## CdHg2ZnS4 (Amm2), +1.5% biaxial strain in the (100) plane
GGA-PBEsol results
lattice constant a: 3.987 Å
lattice constant b: 8.251 Å
lattice constant c: 11.67 Å
density: 6.119 g/cm³
mean distance to the nearest neighbour: 2.444 Å
shortest distance from S to its first shell of neighbours: 2.363 Å

## HfSnO4 (R-3m), at 10 GPa
GGA-PBEsol results
volume: 10 Å³/atom

## CdZnHf2O6 (R3)
WC results
volume: 12 Å³/atom

## GeSi₂O₆ (C2, #5), uniaxial strain ε = -0.75% along [001]
GGA-PBE results
mean electron effective mass: 0.54 m_e

## W₂MoN₃ (Amm2, #38), +1.5% equibiaxial strain in (010)
GGA-PBE results
density of states within about 0.2 eV of the Fermi level: 0.563 states/eV per atom
mean in-plane stress, positive in tension: 10.67 GPa

## Al₄HfZrC₅ (R3m, #160)
r²SCAN results
lattice constant a: 3.328 Å
lattice constant c: 40.89 Å
density: 5.561 g/cm³
mean distance to the nearest neighbour: 2.082 Å
shortest distance from C to its first shell of neighbours: 1.933 Å
longest distance from C to its first shell of neighbours: 2.377 Å

## Sc₆InN₇ (Immm, #71)
SevenNet-0+D3(BJ) (machine-learned potential) results
formation energy: -1.8 eV/atom

## NaMnBi (P4/nmm, #129)
DFT-LDA results
hole mass (harmonic mean over directions): 0.261 m_e
largest spin moment on one atom: 3.712 μB
lab value: ordered moment 4.58 μB (PbFCl type, for Mn, extrapolated to 0 K)

## ScFeCl₆, nanosheet, +1% in-plane biaxial strain
GGA-PBE results
largest spin moment on one atom: 3.846 μB
energy relative to the unstrained cell: 0.869 meV/atom
mean in-plane stress, positive in tension: 0.321 N/m

## ZrNiSi₂ (Pmn2₁, #31)
MACE-MPA-0 (machine-learned potential) results
remark: without LO-TO splitting
highest zone-center phonon frequency: 373 cm-1

## HfRu₂N₃ (P3̄m1, #164)
GGA-PBEsol results
lattice constant a: 3.236 Å
lattice constant c: 6.617 Å
density: 11.70 g/cm³
mean distance to the nearest neighbour: 2.140 Å

## zinc-blende CuCl (F4̄3m, #216), uniaxial strain ε = +3% along [110]
PET-OMAD-S+D3(BJ) (machine-learned potential) results
lowest optical phonon at the zone centre (negative if imaginary): 176.6 cm⁻¹

## Ca₄Pd₄NiAs₅ (Cmcm, #63)
GGA-PBE results
lattice constant a: 4.200 Å
lattice constant b: 32.38 Å
lattice constant c: 8.393 Å

## SnHgSeTe (Pmm2, #25), +4.5% axial strain along [010] at fixed cross-section
PET-OMat-S (machine-learned potential) results
energy relative to the unstrained cell: 12.37 meV/atom
uniaxial stress, positive in tension: 2.668 GPa

## Ru4GeSi3 (R3)
GGA-PBE results
remark: doubtful: it includes the strain energy of another functional's geometry
formation energy: -0.5 eV/atom

## tetragonal ZrO₂, +1.2% equibiaxial strain in (001)
CHGNet 0.3.0 (machine-learned potential) results
volume: 12 Å³/atom
lab value: unstrained ZrO2 (P42/nmc): volume 11.13 Å³/atom (diffraction)

## RbAgF₃ (Pm3̄m, #221), uniaxial strain ε = +0.5% along [111]
r²SCAN results
density of states within about 0.2 eV of the Fermi level: 0.283 states/eV per atom
energy relative to the unstrained cell: 0.057 meV/atom
uniaxial stress, positive in tension: 0.229 GPa

## SnWO₅ (Pm, #6), under +3.6% shear between [100] and [010]
GGA-PBE results
remark: doubtful: the cells may differ in a second way, such as a distortion that only some of them made, so their differences needn't come from the stated change
hole mass (harmonic mean over directions): 2.250 m_e
energy relative to the unstrained cell: 1.310 meV/atom

## Sr2ZrHfO6 (P4/mmm), on the lattice of Sr2ZrTiO6
GGA-PBE results
remark: doubtful
hole mass (harmonic mean over directions): 1.216 m_e

## TiSiGe (C2/m, #12), -1.2% equibiaxial strain in (001)
GGA-PBEsol results
calculated band gap: 0.0 eV

## antifluorite Li₂Te
PW91 results
hole mass (harmonic mean over directions): 0.471 m_e

## Hf2Zr3N5 (R-3m), -1.2% uniaxial strain along [1-100]
GGA-PBEsol results
mean transverse strain: 0.358 %

## Sr₄Ni₆TeO₁₆ (Fmm2, #42)
r²SCAN results
largest spin moment on one atom: 1.810 μB

## InGaN₂ (Pmn2₁, #31), uniaxial strain ε = +2% along [010]
HSE06@PBE results
calculated band gap: 1.2 eV
lab value: In0.5Ga0.5N (alloy, wurtzite, P63mc): band gap 1.75 eV (film, 295 K, optical absorption)

## SnO2 (P3221)
HSE results
calculated band gap: 3.4 eV
lab value: SnO2 (P42/mnm): band gap 3.5 eV (approximate)

## CsRbSc₂Se₄ (C2/m, #12), uniaxial strain ε = -1.5% along [001]
PBE0 results
calculated band gap: 3.0 eV

## matlockite-type BaFI (P4/nmm)
GGA-PBE results
static dielectric constant: 10
lab value: static permittivity 8.8

## HfNb₂VC₄ (R3m, #160), -1% equibiaxial strain in (0001)
GGA-PBE results
lattice constant a: 3.120 Å
lattice constant c: 30.91 Å
density: 8.860 g/cm³
mean distance to the nearest neighbour: 2.196 Å
shortest distance from Nb to its first shell of neighbours: 2.218 Å
longest distance from Nb to its first shell of neighbours: 2.231 Å

## CoPt₃Ni₂Si₃ (P3m1, #156)
MACE-MPA-0 (machine-learned potential) results
bulk modulus: 165 GPa

## PbHgS2 (R-3m)
HSEsol results
calculated smallest direct gap: 1.324 eV

## Ca₂TiZrO₆ (P4/mmm, #123)
r²SCAN results
volume: 13 Å³/atom

## W₂S₃Se (P2/m, #10)
HSE results
remark: doubtful: it includes the strain energy of another functional's geometry
energy relative to the Pmm2 order: -1.119 meV/atom